First-principles data

Within PBE0, GaIn6P7 [R3m] is found to have a theoretical VBM–CBM gap of 1.96 eV.

Within HSE06, Ca2TiZrO6 [P4/mmm, No. 123] is found to have a theoretical VBM–CBM gap of 3.93 eV.

Within HSE06@PBE, aluminum nitride [Fm-3m, No. 225] is found to have a theoretical VBM–CBM gap of 5.81 eV. As measured, AlN (2H, P63mc) has a band gap of 6.2 eV (direct).

LaYCr2O6 [R3, No. 146] was studied in PBE, where its theoretical VBM–CBM gap equals 1.50 eV.

TaWMo [Fmm2, No. 42] (-1.5% (001) biaxial strain) was studied in PBE, where its theoretical VBM–CBM gap equals 0.00 eV.

Within HSE06, wurtzite cadmium sulfide is found to have a theoretical VBM–CBM gap of 2.31 eV. Measurements on it find a band gap of 2.45 eV (298 K).

Within PBEsol0, CdHg3Se4 [P-43m] (-1.5% biaxial strain in the (001) plane) is found to have a theoretical VBM–CBM gap of 0.00 eV.

Within HSE06@PBE, tantalum pentoxide [Pbam, No. 55] is found to have a theoretical VBM–CBM gap of 4.86 eV. In experiments on Ta2O5 (phase not stated), the band gap is 3.9 eV.

Within AM05, CoPtAgAl [F-43m, No. 216] (at the lattice parameters of RuPtAgAl) is found to have a theoretical VBM–CBM gap of 0.00 eV.

Within SCAN, Ti2CN [P3m1, No. 156] is found to have a theoretical VBM–CBM gap of 0.00 eV.

Within WC, rutile GeO2 [P42/mnm] is found to have a theoretical VBM–CBM gap of 1.13 eV. Experimentally, it has a band gap of 4.6 eV (rutile, single crystal, spectroscopic ellipsometry).

Within HSE06@PBE, rocksalt zinc oxide [Fm-3m, No. 225] (+1.5% (001) biaxial strain) is found to have a theoretical VBM–CBM gap of 2.31 eV. In experiments on unstrained ZnO (hexagonal), the band gap is 3.3 eV (298 K, direct, approximate).

Mg3CdS4 [P-43m, No. 215] (-1.5% (111) biaxial strain) was studied in PBE0@PBE, where its theoretical VBM–CBM gap equals 4.46 eV.

Cs2TeSe2 [Cmc2_1, No. 36] (uniaxial strain ∥ [010]: +1.6%) was studied in LDA, where its theoretical VBM–CBM gap equals 0.68 eV.

strontium chloride [Pnnm, No. 58] was studied in HSE06, where its theoretical VBM–CBM gap equals 6.76 eV. When SrCl2 (Fm-3m) is measured, the band gap is 7.5 eV (Cl K and L2).

Hf2Ta3NbC6 [Pm, No. 6] (-3% (001) biaxial strain) was studied in LDA, where its theoretical VBM–CBM gap equals 0.00 eV.